Computed values

Zn2SiO4 phase III, +1% biaxial strain parallel to (010), zero out-of-plane strain by DFT-PBEsol → lowest zone-center optical phonon frequency (negative if imaginary) 66.40 cm-1, average high-frequency dielectric constant 3.224, mean long-wavelength refractive index 1.796 [observed: unstrained Zn2SiO4 (willemite): refractive index = 1.691 (natural mineral)]
WRuSiGe3 (Cm, #8) by HISS+SOC → calculated band gap 0.00 eV
V2TiWS8 (Pmm2) by DFT (LDA) (remark: doubtful: it includes the strain energy of another functional's geometry) → formation energy -1.08 eV per atom
ordered AlP0.2Sb0.8 (R3m, #160) by DFT (r2SCAN) → lattice parameter a 4.274 Å, cell length c 52.40 Å, calculated density 3.924 g/cc, nearest-neighbor distance averaged over all atoms 2.579 Å, shortest Sb nearest-neighbour distance 2.640 Å, maximum distance from Sb to its first-shell neighbors 2.671 Å
Ga4AlBN6 (R3, #146), pressure: 8 GPa by r2SCAN+D4 → average volume per atom 9.7 Å3/atom
BAl4As4Sb (I-4m2), +1.5% shear strain between [100] and [001] by DFT (LDA) → E(ε) − E(0) 0.799 meV atom⁻¹, shearing stress (τ) 0.794 GPa
CuAu-I-type MnPt by WC → DOS within ~0.4 eV of E_F 0.554 states/eV per atom, maximum local spin moment 3.609 μ_B [observed: ordered moment = 4.3 μB (for Mn, neutron diffraction)]
NaAsS2 (C2/c, #15) by DFT (r2SCAN) → calculated band gap 1.57 eV [observed: NaAsS2 (P21/c): band gap = 2.23 eV]
ordered Mg0.5Cd0.5HfO3 (Amm2, #38) by DFT (r2SCAN) → average electron effective mass 0.44 mₑ
ordered Mg0.6Zn0.4S0.6Se0.4 (R3m, #160) by DFT (r2SCAN) → m_h* (harmonic average over directions) 0.479 mₑ
Mn3MoCo4 (I4/mmm, #139) by MACE-MPA-0 (machine-learned potential) → modulus of rigidity (Hill average) 79.86 GPa, Hill Young's modulus E_H 197.8 GPa, highest Gamma-point phonon wavenumber of the calculated cell 234.7 cm-1, polycrystalline Poisson's ratio ν (Hill average) 0.239, isotropic aggregate V_P 5.130 km s⁻¹, transverse wave speed c_T in a polycrystalline solid 3.006 km s⁻¹
Ba3La4O9 (R-3, #148) by DFT-PBEsol (remark: doubtful) → m_h* (harmonic average over directions) 1.838 mₑ
RbLi2As (R-3m, #166) by MN15-L → m_h* (harmonic average over directions) 0.447 mₑ
RuRh7 (Fm-3m) by DFT-PBEsol → electron-phonon resistivity at 300 K 6.3 micro-ohm cm
ordered W0.25Mo0.75SeTe (P3m1, #156), +1.12% [1-100]/[11-20] shear strain by rVV10 → E(ε) − E(0) 0.492 meV atom⁻¹, shearing stress (τ) 0.590 GPa
MgIn2Se4 (P-42m, #111) by PET-OMAD-S (machine-learned potential) (remark: without LO-TO splitting) → maximum zone-center phonon frequency (no LO-TO splitting) 289 cm-1